First-principles data

## NiRh₂YB (P4/mmm)
PET-OMat-S (machine-learned potential) results
lowest Γ-point phonon frequency excluding acoustic modes (imaginary reported as negative): 101.8 cm^-1

## CaSrCs₂I₂Br₄ (I4/mmm), on the lattice of Cs2SrMnI2Br4
HSE06 results
lowest Γ-point phonon frequency excluding acoustic modes (imaginary reported as negative): -39.06 cm^-1

## NbTaIn₂O₈ (P2), +1.5% biaxial strain in the (010) plane
PBEsol results
lowest Γ-point phonon frequency excluding acoustic modes (imaginary reported as negative): 108.3 cm^-1
average high-frequency dielectric constant: 5.198
directionally averaged long-wavelength refractive index: 2.280

## NiPtF6 (R-3), -0.75% biaxial strain in the (10-10) plane
HSE06 results
lowest Γ-point phonon frequency excluding acoustic modes (imaginary reported as negative): 139.4 cm^-1

## AgSr₂LiO₄ (P4/mmm), -3% uniaxial strain along [001]
MACE-MPA-0+D3(BJ) (machine-learned potential) results
lowest Γ-point phonon frequency excluding acoustic modes (imaginary reported as negative): 106.5 cm^-1

## TlScF6 (R-3)
HSE06 results
remark: doubtful: two programs disagree under PBEsol
lowest Γ-point phonon frequency excluding acoustic modes (imaginary reported as negative): 49.91 cm^-1

## TaGdO₄ (P2/c), +1% biaxial strain in the (001) plane
PBEsol results
lowest Γ-point phonon frequency excluding acoustic modes (imaginary reported as negative): 101.0 cm^-1

## cubic NbBaO₃
AM05 results
lowest Γ-point phonon frequency excluding acoustic modes (imaginary reported as negative): 130.0 cm^-1

## Zn₄BeS₄Se (R3m)
PBEsol results
lowest Γ-point phonon frequency excluding acoustic modes (imaginary reported as negative): 44.89 cm^-1

## ordered AuBr₀.₅I₀.₅ (P4̄2₁m), +1% uniaxial strain along [110], other dimensions held
PET-MAD-S 1.6+D3(BJ) (machine-learned potential) results
lowest Γ-point phonon frequency excluding acoustic modes (imaginary reported as negative): 20.87 cm^-1

## ZrY₂P₃ (I4/mmm), -0.5% biaxial strain in the (001) plane
HSE06 results
lowest Γ-point phonon frequency excluding acoustic modes (imaginary reported as negative): 106.5 cm^-1

## M'-TaLuO₄, +2.4% biaxial strain in the (100) plane, other dimensions held
PBEsol results
lowest Γ-point phonon frequency excluding acoustic modes (imaginary reported as negative): 61.93 cm^-1
average high-frequency dielectric constant: 4.740
directionally averaged long-wavelength refractive index: 2.177
experiment: unstrained TaLuO4 (M'-type fergusonite, P2/a, P2/c): electronic permittivity = 4.18 (ceramic, 300 K, infrared reflectivity fit)